We ran PBEsol on Co2SiGe (P21) (on the lattice of Ru2SiGe) and found that its compression modulus is 41 GPa.
We ran MACE-MPA-0 (machine-learned potential) on CdTa2O6 (P4_2/mnm) and found that its compression modulus is 180 GPa.
When Sr2TeCl2 (P-3m1) (on the lattice of Ca2TeCl2) is calculated with r²SCAN+D3(BJ), the compression modulus is 66 GPa.
We ran PBEsol on KN3 (R-3m) and found that its compression modulus is 18 GPa. Experimentally, KN3 (I4/mcm) has a bulk modulus of 18.6 GPa (powder, X-ray equation of state).
When Sr2SnGeO6 (C2/m) is calculated with MACE-MPA-0 (machine-learned potential), the compression modulus is 156 GPa.
When Li (I4/mmm) is calculated with LDA, the compression modulus is 15 GPa. Measurements on Li (phase not stated) find a bulk modulus of 11.6 GPa (measurement temperature between 1 and 300 K).
When Y2PbC (P6_3/mmc) is calculated with HSE06, the compression modulus is 80 GPa.
When Mn2Fe5Pd (Imm2) is calculated with MACE-MPA-0 (machine-learned potential) (remark: not the ground state), the compression modulus is 127 GPa.
We ran MACE-MPA-0 (machine-learned potential) on PtAgRu6 (P2/m) (constrained to the CoAgRu6 lattice) and found that its compression modulus is 314 GPa.
We ran PBEsol on Rh7Zn (Fm-3m) and found that its compression modulus is 270 GPa.
When SiGe (P3m1) is calculated with PET-OMat-S (machine-learned potential), the compression modulus is 73 GPa.
When Sc4RuCo2Zn (R-3m) is calculated with MACE-MPA-0 (machine-learned potential), the compression modulus is 108 GPa.